## Mg12CSe11 (space group P1), close pair
HSE06 results
remark: doubtful
calculated widest DOS gap near the Fermi level E$_F$: 1.768 eV

## Cs$_3$AuO (space group P6$_3$/mmc, hexagonal), S$_{O}$, 1/6 substitution
r²SCAN50 results
calculated widest DOS gap near the Fermi level E$_F$: 4.777 eV
calculated HOMO-LUMO gap: 4.777 eV

## ZrSiO$_4$ (space group I4$_1$/amd, tetragonal), Rh$_{Si}$, 25% Rh substitution
M05-2X results
calculated widest DOS gap near the Fermi level E$_F$: 5.959 eV
calculated HOMO-LUMO gap: 5.959 eV
total magnetization of the cell: 1 μB
largest local spin magnetic moment μ$_{spin}$: 0.674 μB
experimental value: undoped ZrSiO4 (body-centred tetragonal, I41/amd): band gap 6.5 eV (approximate experimental value)

## MgCd$_7$Se$_4$Te$_4$ (space group P3m1, trigonal), neutral Se$_{Te}$ (site 1 of 4), 48-atom host supercell
HSE06 results
calculated widest DOS gap near the Fermi level E$_F$: 1.139 eV
calculated HOMO-LUMO gap: 1.139 eV

## Ca$_4$AsBiO (space group I4mm, tetragonal), F$_{O}$, 1/5 substitution
optPBE-vdW results
calculated widest DOS gap near the Fermi level E$_F$: 1.187 eV
calculated HOMO-LUMO gap: 0.000 eV

## Al7P4Sb3 (space group R3), neutral Sb vacancy, 42-atom cell
rVV10 results
calculated widest DOS gap near the Fermi level E$_F$: 0.480 eV
calculated HOMO-LUMO gap: 0.127 eV

## Cd$_6$SnO$_8$ (space group Fm$\bar{3}$m, cubic), neutral V$_{O}$ (6-fold site), 30-atom host supercell
DD-RSH-CAM results
calculated widest DOS gap near the Fermi level E$_F$: 0.780 eV
calculated HOMO-LUMO gap: 0.780 eV

## Pb$_2$Bi$_2$S$_3$Po$_2$ (space group P$\bar{3}$m1, trigonal), Se$_{Po}$, 1/8 substitution
DD-r²SCANH results
calculated widest DOS gap near the Fermi level E$_F$: 0.647 eV
calculated HOMO-LUMO gap: 0.647 eV

## Ge$_4$S$_2$SeTe (space group R3m, rhombohedral)
HSE06 results
calculated widest DOS gap near the Fermi level E$_F$: 0.622 eV
calculated HOMO-LUMO gap: 0.622 eV

## Ca6SnO8 (space group Fm-3m), Bi substituting for Sn, 1 in 4
HSE06 results
calculated widest DOS gap near the Fermi level E$_F$: 2.043 eV
calculated HOMO-LUMO gap: 1.085 eV
total magnetization of the cell: 1 μB
largest local spin magnetic moment μ$_{spin}$: 0.166 μB

## GdNbO$_4$ (space group C2/c, monoclinic), vanadium incorporated on the Nb sublattice, 1/4 substitution
HSE06 results
calculated widest DOS gap near the Fermi level E$_F$: 4.749 eV
calculated HOMO-LUMO gap: 4.749 eV
total magnetization of the cell: 28 μB
largest local spin magnetic moment μ$_{spin}$: 6.949 μB
experimental value: undoped GdNbO4 (monoclinic fergusonite, C2/c): band gap 4.93 eV (powder, UV-vis diffuse reflectance)

## ScIn$_3$GaN$_5$ (space group R3m, rhombohedral)
mBEEF results
calculated widest DOS gap near the Fermi level E$_F$: 0.783 eV
calculated HOMO-LUMO gap: 0.783 eV